Task: estimate the r2SCAN result for LiCuFe₄O₈ (space group R3m).
Answer: crystal density 4.85 g/cm3, energy relative to the most stable decomposition products 55 meV per atom, atomisation energy per atom 4.87 eV/atom and density of states at the Fermi level 0.06 per eV per atom

Q: What does r2SCAN+U+rVV10 give for MnThI₆ (space group R3)?
A: The ΔE_f is -1.2 eV/atom.

Task: estimate the HSE06 result for Na₂BaWO₅ (space group Ama2).
Answer: computed direct gap E_g^dir 4.84 eV

Task: estimate the r2SCAN result for Rb2Ti2O5 (space group R32).
Answer: net spin moment 0.0 Bohr magnetons per atom

Task: estimate the r2SCAN+U result for Sr2MnGe2O7 (space group P-421m).
Answer: ΔE_f -2.5 eV/atom

Q: What does HSE06 give for Ca₂Pt₃O₈ (space group R-3m)?
A: The computed direct gap E_g^dir is 3.07 eV.

When VF2 (P42/mnm) is measured, the density is 3.96 g/cm³ (293 K).
Q: What does r2SCAN give for VF2 (space group P42/mnm)?
A: The crystal density is 3.98 g/cm3, the energy relative to the most stable decomposition products is -114 meV per atom and the atomisation energy per atom is 5.19 eV/atom.

Q: What does r2SCAN+D4 give for GaRhI₆ (space group Fdd2)?
A: The ΔE_f is -0.4 eV/atom.

Task: estimate the HSE06 result for CsPt2ScTe6 (space group P-31m).
Answer: computed direct gap E_g^dir 1.07 eV

Task: estimate the r2SCAN result for Ca3SbN (space group Pm-3m).
Answer: crystal density 3.73 g/cm3, energy relative to the most stable decomposition products -130 meV per atom and atomisation energy per atom 4.02 eV/atom

In experiments on Cd(OH)2 (Cm), the volume is 9.85 Å³/atom (diffraction).
Task: estimate the r2SCAN+D3 result for Cd(OH)₂ (space group Cm).
Answer: volume 10 Å³ per atom

Task: estimate the r2SCAN+U result for MnCrF₄ (space group I4₁md).
Answer: ΔE_f -2.8 eV/atom

Task: estimate the r2SCAN result for Mn₄Co₂ZnGa (space group C2).
Answer: largest local moment 3.53 μ_B, net magnetization 0.00 T, magnitude of the spin polarisation P at the Fermi energy 0.0 % and magnetic energy difference ΔE = E_other − E_FM (lowest-energy other order) -112 meV per magnetic atom

Task: estimate the r2SCAN result for RbTiF₅ (space group Imma).
Answer: crystal density 3.30 g/cm3, energy relative to the most stable decomposition products 7 meV per atom and atomisation energy per atom 5.00 eV/atom

Task: estimate the HSE06 result for BaPb(CO3)2 (space group R3m).
Answer: computed direct gap E_g^dir 4.86 eV

Q: What does r2SCAN+U give for Ca₅FeCr₂O₈ (space group Pmmm)?
A: The volume is 13 Å³ per atom.